DFT results

Crystal  Symmetry  System  Theory  Remark  Result  experiment
ZrSi3C4  Amm2, no. 38  -  LDA  -  calculated E_g (direct) 1.503 eV  -
K2SrMgBi2  P-4m2, no. 115  -  PBE0  -  calculated E_g (direct) 1.626 eV; G_Hill 10.13 GPa; Young's modulus E in the Hill approximation 25.70 GPa; elastic constant C11 36.10 GPa; elastic constant C12 9.27 GPa; elastic constant C13 11.19 GPa  -
In2PAs  R3m  -  HSE06  -  calculated E_g (direct) 0.772 eV  -
KTlS3  Cmc21  +1.12% shear strain between [001] and [010]  HSE06  -  calculated E_g (direct) 1.820 eV  -
BeZn2S3  Imm2  -  HSE06  -  calculated E_g (direct) 4.267 eV  -
4H-SnS2  P63mc, no. 186  -1% (0001) biaxial strain  rev-vdW-DF2  -  calculated E_g (direct) 1.338 eV  unstrained SnS2 (CdI2 type, P-3m1): smallest direct gap 2.88 eV (single crystal, forbidden direct transitions, optical absorption)
27R-SiC  -  uniaxial strain ε = +2% along [0001]  DD-r²SCANH  -  calculated E_g (direct) 4.540 eV  unstrained SiC (3C, F-43m): smallest direct gap 6.0 eV (298 K)
Ca3SeC3  P-6m2  -1% biaxial strain in the (0001) plane  DD-RSH-CAM  -  calculated E_g (direct) 3.195 eV  -
Mg2Cd4TeSSe4  C2/m  -2.25% biaxial strain in the (001) plane, other dimensions held  LAK  -  calculated E_g (direct) 0.397 eV  -
K2AgIrCl6  P-3m1, no. 164  uniaxial strain ε = +1% along [1-100]  HSE06  -  calculated E_g (direct) 3.593 eV; ΔE vs. the undeformed cell 0.157 meV atom⁻¹; σ (uniaxial, tension positive) 0.168 GPa  -
Lu2OSeF2  R-3m, no. 166  -1% (11-20) biaxial strain  HSE12+SOC  -  calculated E_g (direct) 4.047 eV  -
Be4CdTe5  I-4m2  -1.6% uniaxial strain along [001]  HISS  -  calculated E_g (direct) 2.660 eV; ΔE vs. the undeformed cell 1.436 meV atom⁻¹; σ (uniaxial, tension positive) -1.156 GPa  -
Li2SrGeS4  I-42m, no. 121  -  DSH  -  calculated E_g (direct) 3.954 eV  band gap 3.75 eV (powder, optical absorption edge)
ordered Rb1.5K0.5Te  P-4m2, no. 115  -  HSEsol  -  calculated E_g (direct) 2.627 eV  -
9R-BaSiO3  -  uniaxial strain ε = -3% along [1-100]  r²SCAN+D4  -  calculated E_g (direct) 4.872 eV  -
CaBiAsO6  P312, no. 149  -  WC  -  calculated E_g (direct) 2.006 eV  -
Na2InSbI6  R3, no. 146  -  DD-PBE0  -  calculated E_g (direct) 2.221 eV  -
ordered Cd0.5Zn0.5S0.25Te0.5Se0.25  Pm, no. 6  -  TPSSh  -  calculated E_g (direct) 0.938 eV  -
Cs3AuO  Pm-3m, no. 221  -  HSE06  doubtful  calculated E_g (direct) 0.826 eV  -
In2O3  P63/mmc, no. 194  under an applied pressure of 4 GPa  HSE06  -  calculated E_g (direct) 2.839 eV  In2O3 (Ia-3) at ambient pressure: band gap 2.93 eV (single crystal, photoelectron spectroscopy)
HAlS2  R3m  -  DSH  -  calculated E_g (direct) 4.946 eV  -
ordered AlGaS2.5Se0.5  C2, no. 5  -  rev-vdW-DF2  -  calculated E_g (direct) 1.283 eV  -
BeZn4Se4Te  Cm  -  r²SCANh+SOC  -  calculated E_g (direct) 2.357 eV  -
Ca2Y4SO7  R3m, no. 160  same cell size and shape as Ca2In4SO7  evGW0@r²SCAN  -  calculated E_g (direct) 5.679 eV  -
RbTlHfF6  P312, no. 149  -  HSE06  -  calculated E_g (direct) 6.309 eV  -
InB2AlN4  I-4  -  GW (G0W0@PBE)  -  calculated E_g (direct) 4.196 eV  -
Pb6CdSe7  I4/mmm  +1% biaxial strain in the (110) plane, other dimensions held  HSE06  -  calculated E_g (direct) 1.023 eV; ΔE vs. the undeformed cell 2.025 meV atom⁻¹; mean in-plane stress (negative in compression) 1.085 GPa  -
GeAs4STe6  P-3m1, no. 164  -  HSE03  -  calculated E_g (direct) 0.530 eV  -
SrAsH  P21/m, no. 11  -  GW (G0W0@r²SCAN)  -  calculated E_g (direct) 1.888 eV  -
ordered Ba0.75Ca0.25Se  P4/mmm, no. 123  -  LDA (VWN)  -  calculated E_g (direct) 1.779 eV  -
sinoite (Si2N2O)  -  applied [001]–[100] shear of +2.25%  HSE06  -  calculated E_g (direct) 6.570 eV  -
Cs2SrZnI2Br4  I4/mmm, no. 139  -  HSE06  -  calculated E_g (direct) 3.543 eV  -